Compound  Symmetry  System  Theory  Remark  Result  experiment
tetragonal MoCu₂Ni  P4/mmm  -  r²SCAN  doubtful: a missing or small moment may come from starting with too little spin, or none; without LO-TO splitting  highest Γ-point phonon frequency 238 cm^-1  -
hexagonal TiS₂  P6₃mc  under biaxial strain of +1.6% in the (0001) plane  rVV10  -  strain energy 4.719 meV/atom; average in-plane stress (tensile positive) 2.385 GPa  -
monoclinic ordered GeBiTe₀.₅Se₂.₅  Cm  -  r2SCAN+D3(BJ)  -  electron effective mass m* 0.15 m₀  -
orthorhombic Mn₂SnS₄  Cmmm  -  GGA-PBEsol  -  heat of formation -0.5 eV/atom  -
rhombohedral TiAs₂S₆  R3  under biaxial strain of +1.5% in the (0001) plane  rVV10  without LO-TO splitting  highest Γ-point phonon frequency 361 cm^-1  -
monoclinic InGa₂PSb₂  Cm  -  GGA-PBEsol  -  compression modulus 55 GPa  -
Mg5S2Te3  I-4m2  -  GGA-PBEsol  -  electron effective mass m* 0.20 m₀  -
monoclinic FeCr₂S₄  C2/m  at 3 GPa  GGA-PBEsol  -  minimum optical phonon frequency ω_min at the Γ point (imaginary modes negative) 143.8 cm^-1  -
orthorhombic HfSi₂GeO₈  Cmm2  -  HSE  -  calculated Eg (direct) 4.649 eV  -
Mg2Rh3In  Cmmm  -2.25% uniaxial strain along [100]  optB88-vdW  -  D(E) averaged from about 0.2 eV below to about 0.2 eV above EF 0.419 states/eV per atom; strain energy 4.520 meV/atom; applied uniaxial stress (σ > 0 for tension) -4.014 GPa  -
rhombohedral HfZrSnSe₆  R3  -  GGA-PBEsol  -  D(E) averaged from about 0.4 eV below to about 0.4 eV above EF 0.232 states/eV per atom  -
tetragonal FeCu₄S₄  I-42m  at 3 GPa  r2SCAN+rVV10  -  net spin moment 0.4 μ_B/atom  -
CsAlSbH  R3m  -  GGA-PBEsol  -  compression modulus 28 GPa  -
trigonal SrCa₂Se₃  P-3m1  -  HSE  -  calculated bandgap 3.0 eV  -
monoclinic ScAgSSe  Cm  under biaxial strain of -2% in the (010) plane  r²SCAN  -  calculated bandgap 1.1 eV  -
KNa2CuO2  I4/mmm  -  r²SCAN  -  atomic volume 16 Å^3/atom  -
D022 VPd3  I4/mmm  -2% biaxial strain in the (001) plane  HSE  -  strain energy 8.988 meV/atom  -
YGa4AlN6  P3m1  -  GGA-PBEsol  -  minimum optical phonon frequency ω_min at the Γ point (imaginary modes negative) 34.42 cm^-1; direction-averaged optical dielectric constant 6.253; orientationally averaged refractive index in the long-wavelength limit 2.501; double refraction (ne − no) -0.076  -
orthorhombic CuCrO₂  Cmcm  at 3 GPa  GGA-PBEsol  -  highest phonon frequency at q = 0 for the cell used in the calculation 733.2 cm^-1; maximum atom-resolved spin moment 2.354 μ_B  CuCrO2 (R-3m) at ambient pressure: ordered moment = 2.8 μB (single crystal, for Cr, 5 K, neutron diffraction)
In2GaAlAs4  Pm  -  r²SCAN  -  atomic volume 26 Å^3/atom  -
FeB-type HfSi  Pnma  -  GGA-PBEsol  -  elastic-constant Debye temperature TD 405.8 K  -
SnPb2CGe2  I-4m2  +5.4% shear strain between [001] and [110]  WC  -  D(E) averaged from about 0.2 eV below to about 0.2 eV above EF 0.290 states/eV per atom; strain energy 7.202 meV/atom; shear stress 1.593 GPa  -
Ga3AlAsP3  Pmm2  -  PET-MAD-S 1.6 (machine-learned potential)  -  atomic volume 21 Å^3/atom  -
PdNi8  I4/mmm  -  PBEsol+SOC  -  D(E) averaged from about 0.2 eV below to about 0.2 eV above EF 1.690 states/eV per atom; maximum atom-resolved spin moment 0.661 μ_B; largest magnitude of the atomic orbital moment μL 0.053 μ_B  -